Computed values

molybdenum iron boride [P4/mbm, No. 127]
functional: r2SCAN+rVV10
volume: 10 Å³/atom
expt.: volume = 10.60 Å³/atom (diffraction)

SnGePb4 [Cm]
functional: MS1
remark: doubtful: it includes the strain energy of another functional's geometry
formation energy: 0.2 eV/atom

La₂Te₂S [R-3m, No. 166], +3% biaxial strain parallel to (0001)
functional: HSE06+D3
computed band gap: 1.9 eV

Ni4AuSn5 [P4/mmm]
functional: DFT-PBEsol
volume: 17 Å³/atom